Simulation summary

Compound & Space group & System & Theory & Result & experimental value \\
\hline
LaY2TaO7 & Cmcm & at 600 K & r2SCAN & lattice thermal conductivity 2.4 W/(m K); isotopically pure lattice thermal conductivity 2.4 W/(m K); lattice thermal conductivity in 100 nm grains 2.0 W/(m K); lattice thermal diffusivity 0.84 mm²/s; isochoric heat capacity 2.82 MJ/(m³ K); heat capacity weighted anharmonic linewidth percent of frequency 6.5 & - \\
Ba₅Re₃O₁₅Cl & No. 185 & calculated at 300 K & r2SCAN & lattice thermal conductivity 0.76 W/(m K); isotopically pure lattice thermal conductivity 0.77 W/(m K); lattice thermal conductivity in 100 nm grains 0.69 W/(m K); lattice thermal diffusivity 0.40 mm²/s; isochoric heat capacity 1.92 MJ/(m³ K); heat capacity weighted anharmonic linewidth percent of frequency 4.0 & - \\
hexagonal SmPO₄ & - & calculated at 300 K & r2SCAN & lattice thermal conductivity 4.4 W/(m K); isotopically pure lattice thermal conductivity 4.4 W/(m K); lattice thermal conductivity in 100 nm grains 3.2 W/(m K); lattice thermal diffusivity 2.4 mm²/s; isochoric heat capacity 1.86 MJ/(m³ K); heat capacity weighted anharmonic linewidth percent of frequency 1.7 & SmPO4 (P21/c): thermal conductivity 2.87 W/(m K) (polycrystal, 298 K, from thermal diffusivity) \\
BaAlGeF & P4/nmm & at 300 K & r2SCAN & lattice thermal conductivity (a) 7.5 W/(m K); lattice thermal conductivity (b) 7.5 W/(m K); lattice thermal conductivity (c) 2.9 W/(m K) & - \\